DFT-r2SCAN predicts that LaPtGe₂ (space group Cmcm) has an electron phonon coupling lambda of 0.51, a three lowest branches share of lambda of 24 %, a superconducting temperature of 0.94 K, a superconducting temperature anisotropic of 1.1 K, a superconducting temperature by McMillan's formula of 1.1 K and a superconducting temperature by Allen and Dynes formula of 1.1 K.

DFT-r2SCAN predicts that Sc3MgZn4 (space group I4/mmm) has an electron phonon coupling lambda of 0.27, a three lowest branches share of lambda of 26 %, a superconducting temperature of 0.00 K, a superconducting temperature anisotropic of 0.00 K, a Sommerfeld coefficient with phonon enhancement of 9.4 mJ/(K² mol of formula units) and a states of both spins at Fermi level of 0.39 per eV per atom.

PBEsol + spin-orbit coupling predicts that IrSb (space group P63/mmc) has an electron phonon coupling lambda of 0.95, a three lowest branches share of lambda of 67 %, a superconducting temperature of 4.7 K, a superconducting temperature anisotropic of 5.0 K, a superconducting temperature by McMillan's formula of 4.9 K and a superconducting temperature by Allen and Dynes formula of 5.2 K.

DFT-r2SCAN gives Sc4As2PS (space group P2/m) an electron phonon coupling lambda of 0.18, a three lowest branches share of lambda of 9 %, a superconducting temperature of 0.00 K, a superconducting temperature anisotropic of 0.00 K, a Sommerfeld coefficient with phonon enhancement of 5.1 mJ/(K² mol of formula units) and a states of both spins at Fermi level of 0.23 per eV per atom.

DFT-r2SCAN gives LaNiGa3 (space group I4mm) an electron phonon coupling lambda of 0.47, a three lowest branches share of lambda of 35 %, a superconducting temperature of 0.72 K, a superconducting temperature anisotropic of 0.81 K, a superconducting temperature by McMillan's formula of 0.82 K and a superconducting temperature by Allen and Dynes formula of 0.84 K.

DFT-r2SCAN predicts that Ho2NiGe6 (space group Amm2) has an electron phonon coupling lambda of 0.49, a three lowest branches share of lambda of 29 %, a superconducting temperature without 4f moments of 0.84 K, a superconducting temperature anisotropic without 4f moments of 1.3 K, a superconducting temperature by McMillan's formula without 4f moments of 0.95 K and a superconducting temperature by Allen and Dynes formula without 4f moments of 0.97 K.

Experimentally, LaRhSn (P-62m) has an electron–phonon coupling constant of 0.47 (single crystal, by McMillan's formula, McMillan formula with mu* = 0.10) and a superconducting temperature of 2 K (ZrNiAl type, polycrystal, resistivity). PBEsol + spin-orbit coupling gives LaRhSn (space group P6̄2m) an electron phonon coupling lambda of 0.71, a three lowest branches share of lambda of 19 %, a superconducting temperature of 3.5 K, a superconducting temperature anisotropic of 3.9 K, a superconducting temperature by McMillan's formula of 3.7 K and a superconducting temperature by Allen and Dynes formula of 3.8 K.

DFT-r2SCAN gives Y₃Mg₃PdCuZn (space group P6̄) an electron phonon coupling lambda of 0.44, a three lowest branches share of lambda of 28 %, a superconducting temperature of 0.45 K, a superconducting temperature anisotropic of 0.48 K, a superconducting temperature by McMillan's formula of 0.53 K and a superconducting temperature by Allen and Dynes formula of 0.54 K.

DFT-PBEsol predicts that TbMgCo₄ (space group F4̄3m) has an electron phonon coupling lambda (carriers by spin, minority) of 1.17 and a transport electron phonon coupling (carriers by spin, minority) of 1.21.

DFT-r2SCAN predicts that SmB₂C₂ (space group P4/mbm) has an electron phonon coupling lambda of 0.46, a three lowest branches share of lambda of 12 %, a superconducting temperature without 4f moments of 1.6 K, a superconducting temperature anisotropic without 4f moments of 1.8 K, a superconducting temperature by McMillan's formula without 4f moments of 2.0 K and a superconducting temperature by Allen and Dynes formula without 4f moments of 2.0 K.

DFT-r2SCAN predicts that Ba₃GaGe₃ (space group Imm2) has an electron phonon coupling lambda of 0.68, a three lowest branches share of lambda of 43 %, a superconducting temperature of 2.1 K, a superconducting temperature anisotropic of 2.4 K, a superconducting temperature by McMillan's formula of 2.3 K and a superconducting temperature by Allen and Dynes formula of 2.4 K.

DFT-r2SCAN gives HoNi₂Si₂ (space group I4/mmm) an electron phonon coupling lambda of 0.43, a three lowest branches share of lambda of 24 %, a superconducting temperature without 4f moments of 0.65 K, a superconducting temperature anisotropic without 4f moments of 0.88 K, a superconducting temperature by McMillan's formula without 4f moments of 0.77 K and a superconducting temperature by Allen and Dynes formula without 4f moments of 0.78 K.

DFT-r2SCAN gives YZr₂N₃ (space group I4/mmm) an electron phonon coupling lambda of 0.70, a three lowest branches share of lambda of 30 %, a superconducting temperature of 8.2 K, a superconducting temperature anisotropic of 8.4 K, a superconducting temperature by McMillan's formula of 9.1 K and a superconducting temperature by Allen and Dynes formula of 9.4 K.

DFT-r2SCAN predicts that Cu3Au-type VIr₃ has an electron phonon coupling lambda of 0.29, a three lowest branches share of lambda of 22 %, a superconducting temperature of 0.00 K, a superconducting temperature anisotropic of 0.00 K, a Sommerfeld coefficient with phonon enhancement of 5.1 mJ/(K² mol of formula units) and a states of both spins at Fermi level of 0.42 per eV per atom.